Computed values

GaAl$_{3}$P$_{4}$S$_{12}$Se$_{4}$ [P1] by PET-MAD-S 1.6+D3(BJ) (machine-learned potential) → Voigt–Reuss–Hill shear modulus 18.16 GPa, E$_{VRH}$ 44.80 GPa, ω$_{max}$(Γ) of the simulation cell 551.3 cm⁻¹, mixing enthalpy with respect to P1 AlPS$_{3}$Se and P1 GaPS$_{3}$Se 0.004 meV atom⁻¹, Poisson's ratio (Voigt–Reuss–Hill average) 0.234, v$_{L}$ (polycrystal) 4.228 km s⁻¹
In2Ga2SSe3 [Pm] by PET-MAD-S 1.6+D3(BJ) (machine-learned potential) → Voigt–Reuss–Hill shear modulus 18.33 GPa, E$_{VRH}$ 45.90 GPa, Poisson's ratio (Voigt–Reuss–Hill average) 0.252
Ni$_{9}$PtFeMn [Amm2] by SevenNet-l3i5 (machine-learned potential) → Voigt–Reuss–Hill shear modulus 74.38 GPa, E$_{VRH}$ 198.6 GPa, ω$_{max}$(Γ) of the simulation cell 274.3 cm⁻¹, mixing enthalpy with respect to Cmmm Fe$_{2}$PtNi$_{9}$ and Cmmm Mn$_{2}$PtNi$_{9}$ -0.278 meV atom⁻¹, Poisson's ratio (Voigt–Reuss–Hill average) 0.335, v$_{L}$ (polycrystal) 5.430 km s⁻¹
Al$_{12}$Sc$_{3}$ZrHf$_{4}$ [P1] by PET-OMat-S (machine-learned potential) → Voigt–Reuss–Hill shear modulus 60.24 GPa, E$_{VRH}$ 149.8 GPa, ω$_{max}$(Γ) of the simulation cell 376.3 cm⁻¹, mixing enthalpy with respect to C2 HfZrAl$_{3}$ and C2 HfScAl$_{3}$ 2.197 meV atom⁻¹, Poisson's ratio (Voigt–Reuss–Hill average) 0.243, v$_{L}$ (polycrystal) 5.627 km s⁻¹
Au$_{6}$Pd$_{5}$Cr [Immm] by PET-OMat-S (machine-learned potential) (remark: not the ground state) → Voigt–Reuss–Hill shear modulus 33.52 GPa, E$_{VRH}$ 91.99 GPa, Poisson's ratio (Voigt–Reuss–Hill average) 0.372, v$_{L}$ (polycrystal) 3.336 km s⁻¹, speed of sound (shear waves, polycrystal) 1.505 km s⁻¹, θ$_{D}$^el 198.4 K
Y$_{2}$MgS$_{3}$ [P$\bar{3}$m1] by PET-OMAD-S (machine-learned potential) → Voigt–Reuss–Hill shear modulus 43.68 GPa, E$_{VRH}$ 112.4 GPa, elastic stiffness constant C$_{11}$ 135.5 GPa, elastic stiffness constant C$_{12}$ 54.03 GPa, elastic stiffness constant C$_{13}$ 68.63 GPa, elastic stiffness constant C$_{33}$ 136.8 GPa
BiIn$_{3}$Te [P2$_{1}$/m] by PET-MAD-S 1.6 (machine-learned potential) (remark: doubtful: it relaxed to a cell whose proportions differ from the given one's by over 8%) → Voigt–Reuss–Hill shear modulus 9.51 GPa, E$_{VRH}$ 22.21 GPa, Poisson's ratio (Voigt–Reuss–Hill average) 0.167, v$_{L}$ (polycrystal) 1.885 km s⁻¹, speed of sound (shear waves, polycrystal) 1.191 km s⁻¹, θ$_{D}$^el 120.8 K
Ga$_{3}$AlNPAs$_{2}$ [Cm] by GFN1-xTB (tight binding) → Voigt–Reuss–Hill shear modulus 35.94 GPa, E$_{VRH}$ 91.78 GPa, mixing enthalpy with respect to I$\bar{4}$2m Ga$_{4}$NPAs$_{2}$ and I$\bar{4}$2m Al$_{4}$NPAs$_{2}$ -34.42 meV atom⁻¹, Poisson's ratio (Voigt–Reuss–Hill average) 0.277, Vickers hardness H$_{V}$ from an empirical formula 5.427 GPa, v$_{L}$ (polycrystal) 5.082 km s⁻¹
NiIn3 [P42/mnm] by PET-OMat-S (machine-learned potential) → Voigt–Reuss–Hill shear modulus 18.70 GPa, E$_{VRH}$ 50.69 GPa, elastic stiffness constant C$_{11}$ 88.82 GPa, elastic stiffness constant C$_{12}$ 45.65 GPa, elastic stiffness constant C$_{13}$ 48.74 GPa, elastic stiffness constant C$_{33}$ 66.70 GPa
Ni$_{9}$Pt$_{2}$Co [P$\bar{3}$m1] by MACE-MPA-0 (machine-learned potential) → Voigt–Reuss–Hill shear modulus 95.16 GPa, E$_{VRH}$ 249.2 GPa, ω$_{max}$(Γ) of the simulation cell 258.4 cm⁻¹, mixing enthalpy with respect to Pm$\bar{3}$m PtNi$_{3}$ and Pm$\bar{3}$m CoNi$_{3}$ 4.041 meV atom⁻¹, Poisson's ratio (Voigt–Reuss–Hill average) 0.309, v$_{L}$ (polycrystal) 5.490 km s⁻¹
Ti$_{2}$Cs$_{2}$Te$_{3}$Se [P1] by r²SCAN → Voigt–Reuss–Hill shear modulus 5.72 GPa, E$_{VRH}$ 14.89 GPa, highest spin magnetic moment among all atomic sites 0.903 μ_B, mixing enthalpy with respect to C2/c CsTiTe$_{2}$ and C2/c CsTiSe$_{2}$ 3.586 meV atom⁻¹, Poisson's ratio (Voigt–Reuss–Hill average) 0.302, v$_{L}$ (polycrystal) 2.208 km s⁻¹
Al$_{2}$Te$_{3}$ (aluminum telluride) [R$\bar{3}$] by r²SCAN → Voigt–Reuss–Hill shear modulus 24.43 GPa, E$_{VRH}$ 61.54 GPa, elastic stiffness constant C$_{11}$ 92.26 GPa, elastic stiffness constant C$_{12}$ 31.73 GPa, elastic stiffness constant C$_{13}$ 16.87 GPa, elastic stiffness constant C$_{33}$ 74.10 GPa
Al$_{6}$CoSi$_{2}$ [P$\bar{6}$2m] by PET-OMat-S (machine-learned potential) → Voigt–Reuss–Hill shear modulus 35.91 GPa, E$_{VRH}$ 95.10 GPa, elastic stiffness constant C$_{11}$ 159.2 GPa, elastic stiffness constant C$_{12}$ 76.16 GPa, elastic stiffness constant C$_{13}$ 56.17 GPa, elastic stiffness constant C$_{33}$ 126.4 GPa
Mg$_{2}$GeO$_{4}$ (magnesium orthogermanate) [Pbam] by rigid-ion Morse (force field) → Voigt–Reuss–Hill shear modulus 94.17 GPa, E$_{VRH}$ 239.8 GPa, Poisson's ratio (Voigt–Reuss–Hill average) 0.273, v$_{L}$ (polycrystal) 8.252 km s⁻¹, speed of sound (shear waves, polycrystal) 4.609 km s⁻¹, θ$_{D}$^el 711.1 K; vs experimental value: Mg2GeO4 (Pnma): longitudinal speed of sound 7.4 km/s (polycrystal, 98.3% dense, 293 K, ultrasonic); Mg2GeO4 (olivine structure, Pnma): transverse speed of sound 4.4 km/s (polycrystal, bulk density 4.028 g/cm3); Mg2GeO4 (spinel, Fd-3m): shear modulus 110 GPa (single crystal, 298 K)
NiPt$_{3}$Fe$_{4}$ [C2/m] by EAM (force field) → Voigt–Reuss–Hill shear modulus 46.68 GPa, E$_{VRH}$ 129.2 GPa, Poisson's ratio (Voigt–Reuss–Hill average) 0.384
AuRbS$_{2}$ [P4/mbm] by GGA-PBEsol → Voigt–Reuss–Hill shear modulus 13.09 GPa, E$_{VRH}$ 33.68 GPa, elastic stiffness constant C$_{11}$ 35.11 GPa, elastic stiffness constant C$_{12}$ 14.42 GPa, elastic stiffness constant C$_{13}$ 13.28 GPa, elastic stiffness constant C$_{33}$ 109.6 GPa
Cu8GaAl2 [P-1] by PET-MAD-S 1.6 (machine-learned potential) → Voigt–Reuss–Hill shear modulus 43.58 GPa, E$_{VRH}$ 117.4 GPa, Poisson's ratio (Voigt–Reuss–Hill average) 0.346, v$_{L}$ (polycrystal) 4.874 km s⁻¹, speed of sound (shear waves, polycrystal) 2.363 km s⁻¹, θ$_{D}$^el 343.2 K
Sn$_{2}$In$_{4}$Au$_{3}$ [I$\bar{4}$m2] by GGA-PBEsol → Voigt–Reuss–Hill shear modulus 21.26 GPa, E$_{VRH}$ 58.14 GPa, elastic stiffness constant C$_{11}$ 98.34 GPa, elastic stiffness constant C$_{12}$ 54.47 GPa, elastic stiffness constant C$_{13}$ 63.34 GPa, elastic stiffness constant C$_{33}$ 98.96 GPa
Sr2IrGaO6 [C2/m] by MACE-MPA-0 (machine-learned potential) → Voigt–Reuss–Hill shear modulus 34.26 GPa, E$_{VRH}$ 95.33 GPa, Poisson's ratio (Voigt–Reuss–Hill average) 0.391, v$_{L}$ (polycrystal) 5.191 km s⁻¹, speed of sound (shear waves, polycrystal) 2.192 km s⁻¹, θ$_{D}$^el 318.7 K
Sn2SeSO10 [C2] by MACE-MPA-0 (machine-learned potential) → Voigt–Reuss–Hill shear modulus 29.21 GPa, E$_{VRH}$ 74.65 GPa, ω$_{max}$(Γ) of the simulation cell 1015 cm⁻¹, mixing enthalpy with respect to C2/c SnSO$_{5}$ and C2/c SnSeO$_{5}$ 5.224 meV atom⁻¹, Poisson's ratio (Voigt–Reuss–Hill average) 0.278, v$_{L}$ (polycrystal) 4.789 km s⁻¹
BiIn$_{2}$Se$_{4}$ [Imma] by SevenNet-0 (machine-learned potential) → Voigt–Reuss–Hill shear modulus 7.72 GPa, E$_{VRH}$ 21.83 GPa, ω$_{max}$(Γ) of the simulation cell 160.2 cm⁻¹, Poisson's ratio (Voigt–Reuss–Hill average) 0.414, v$_{L}$ (polycrystal) 2.994 km s⁻¹, speed of sound (shear waves, polycrystal) 1.147 km s⁻¹
Cu$_{2}$CaBaSi$_{2}$ [P$\bar{3}$m1] by SevenNet-l3i5 (machine-learned potential) → Voigt–Reuss–Hill shear modulus 25.06 GPa, E$_{VRH}$ 66.31 GPa, elastic stiffness constant C$_{11}$ 105.2 GPa, elastic stiffness constant C$_{12}$ 51.61 GPa, elastic stiffness constant C$_{13}$ 46.48 GPa, elastic stiffness constant C$_{33}$ 73.42 GPa
Fe$_{2}$CaC$_{2}$ [Fddd] by PET-OMat-S (machine-learned potential) → Voigt–Reuss–Hill shear modulus 82.32 GPa, E$_{VRH}$ 214.8 GPa, Poisson's ratio (Voigt–Reuss–Hill average) 0.304, v$_{L}$ (polycrystal) 7.510 km s⁻¹, speed of sound (shear waves, polycrystal) 3.982 km s⁻¹, θ$_{D}$^el 591.4 K
Ir$_{8}$La$_{4}$Si$_{7}$Ge [I$\bar{4}$2m] by PET-MAD-S 1.6 (machine-learned potential) → Voigt–Reuss–Hill shear modulus 55.54 GPa, E$_{VRH}$ 146.9 GPa, ω$_{max}$(Γ) of the simulation cell 361.4 cm⁻¹, mixing enthalpy with respect to P4/nmm LaIr$_{2}$Ge$_{2}$ and P4/nmm LaIr$_{2}$Si$_{2}$ -4.066 meV atom⁻¹, Poisson's ratio (Voigt–Reuss–Hill average) 0.322, v$_{L}$ (polycrystal) 4.376 km s⁻¹
Ga$_{2}$MgSeSTe$_{2}$ [P1] by MACE-MPA-0 (machine-learned potential) → Voigt–Reuss–Hill shear modulus 16.75 GPa, E$_{VRH}$ 42.71 GPa, ω$_{max}$(Γ) of the simulation cell 300.0 cm⁻¹, mixing enthalpy with respect to P1 MgGa$_{2}$Se$_{2}$Te$_{2}$ and P1 MgGa$_{2}$S$_{2}$Te$_{2}$ -0.096 meV atom⁻¹, Poisson's ratio (Voigt–Reuss–Hill average) 0.275, v$_{L}$ (polycrystal) 3.533 km s⁻¹
half-Heusler HfRhAs [F-43m] by GGA-PBEsol → Voigt–Reuss–Hill shear modulus 61.22 GPa, E$_{VRH}$ 163.9 GPa, elastic stiffness constant C$_{11}$ 230.5 GPa, elastic stiffness constant C$_{12}$ 138.6 GPa, elastic stiffness constant C$_{44}$ 74.16 GPa, Poisson's ratio (Voigt–Reuss–Hill average) 0.339
ordered Si$_{0.25}$Ge$_{0.75}$S$_{2}$ [I$\bar{4}$2m] by MACE-MPA-0+D3(BJ) (machine-learned potential) → Voigt–Reuss–Hill shear modulus 11.52 GPa, E$_{VRH}$ 29.12 GPa, ω$_{max}$(Γ) of the simulation cell 516.6 cm⁻¹, mixing enthalpy with respect to P42/nmc GeS$_{2}$ and P42/nmc SiS$_{2}$ -4.073 meV atom⁻¹, Poisson's ratio (Voigt–Reuss–Hill average) 0.264
FeRu2Ir8 [Cm] by MACE-MPA-0 (machine-learned potential) (remark: not the ground state) → Voigt–Reuss–Hill shear modulus 220.4 GPa, E$_{VRH}$ 554.2 GPa, ω$_{max}$(Γ) of the simulation cell 200.3 cm⁻¹, mixing enthalpy with respect to C2/m Fe$_{3}$Ir$_{8}$ and C2/m Ru$_{3}$Ir$_{8}$ 1.741 meV atom⁻¹, Poisson's ratio (Voigt–Reuss–Hill average) 0.257, v$_{L}$ (polycrystal) 5.938 km s⁻¹
Cd2HgSSeTe [#5] by PET-OMat-S (machine-learned potential) → Voigt–Reuss–Hill shear modulus 14.54 GPa, E$_{VRH}$ 39.07 GPa, ω$_{max}$(Γ) of the simulation cell 243.9 cm⁻¹, mixing enthalpy with respect to Imm2 Cd$_{3}$SSeTe and Imm2 Hg$_{3}$SSeTe -6.495 meV atom⁻¹, Poisson's ratio (Voigt–Reuss–Hill average) 0.344, v$_{L}$ (polycrystal) 3.202 km s⁻¹
Ga$_{3}$AlP$_{4}$S$_{12}$Se$_{4}$ [P1] by PET-MAD-S 1.6+D3(BJ) (machine-learned potential) → Voigt–Reuss–Hill shear modulus 18.42 GPa, E$_{VRH}$ 45.33 GPa, ω$_{max}$(Γ) of the simulation cell 547.8 cm⁻¹, mixing enthalpy with respect to P1 AlPS$_{3}$Se and P1 GaPS$_{3}$Se 0.001 meV atom⁻¹, Poisson's ratio (Voigt–Reuss–Hill average) 0.231, v$_{L}$ (polycrystal) 4.066 km s⁻¹
half-Heusler RhZrSb by HSE → Voigt–Reuss–Hill shear modulus 73.71 GPa, E$_{VRH}$ 190.9 GPa, elastic stiffness constant C$_{11}$ 248.2 GPa, elastic stiffness constant C$_{12}$ 108.5 GPa, elastic stiffness constant C$_{44}$ 76.40 GPa, Poisson's ratio (Voigt–Reuss–Hill average) 0.295
FrAu3Se2 [C2/m] by r²SCAN → Voigt–Reuss–Hill shear modulus 5.19 GPa, E$_{VRH}$ 13.71 GPa, Poisson's ratio (Voigt–Reuss–Hill average) 0.321, v$_{L}$ (polycrystal) 1.536 km s⁻¹, speed of sound (shear waves, polycrystal) 0.789 km s⁻¹, θ$_{D}$^el 82.64 K